Volume: calculated and measured

Sr2TmTaO6 (P21/c)
- calculated, PBE: 14.12 Å³/atom
- calculated, r2SCAN: 13.81 Å³/atom
- calculated, HSE06: 13.79 Å³/atom
- expt.: 13.90 Å³/atom (diffraction)

Mg2Ru5B4 (Pbam)
- calculated, r2SCAN: 11.19 Å³/atom
- expt.: 11.25 Å³/atom (diffraction)

Ag5GeO4 (P21/c)
- calculated, HSE06: 14.9 Å³/atom
- calculated, r2SCAN: 14.55 Å³/atom
- expt.: 14.56 Å³/atom (diffraction)

BaAg2SnS4 (I222)
- calculated, LDA: 23.29 Å³/atom
- calculated, HSE06: 25.65 Å³/atom
- calculated, PBE: 26.13 Å³/atom
- expt.: 24.78 Å³/atom (diffraction)

Na3Gd(CO3)3 (Ama2)
- calculated, r2SCAN: 12.03 Å³/atom
- expt.: 12.14 Å³/atom (293 K, diffraction)

C6H4BrHgNO2 (C2/c)
- calculated, r2SCAN+rVV10: 12.21 Å³/atom
- expt.: 12.73 Å³/atom (293 K, diffraction)

USi2 (I41/amd)
- calculated, PBE: 18.06 Å³/atom
- calculated, r2SCAN: 18.7 Å³/atom
- calculated, PBEsol: 17.26 Å³/atom
- expt.: 18.14 Å³/atom (diffraction)

Cs2Mo15S19 (R-3c)
- calculated, r2SCAN: 20.84 Å³/atom
- expt.: 20.42 Å³/atom (293 K, diffraction)

K2Cd(SeO3)2 (R-3m)
- calculated, PBE: 17.11 Å³/atom
- calculated, PBEsol: 16.14 Å³/atom
- calculated, HSE06: 16.42 Å³/atom
- expt.: 16.14 Å³/atom (298 K, diffraction)

C4H14N12O2 (P21/c)
- calculated, r2SCAN+rVV10: 7.89 Å³/atom
- expt.: 8.35 Å³/atom (173 K, diffraction)

Na2H2P2O6·6H2O (C2/c)
- calculated, r2SCAN+rVV10: 8.89 Å³/atom
- expt.: 9.38 Å³/atom (diffraction)

Cd(OH)Cl (P63mc)
- calculated, r2SCAN: 15.12 Å³/atom
- calculated, PBE: 16.1 Å³/atom
- calculated, LDA: 14.18 Å³/atom
- expt.: 14.87 Å³/atom (diffraction)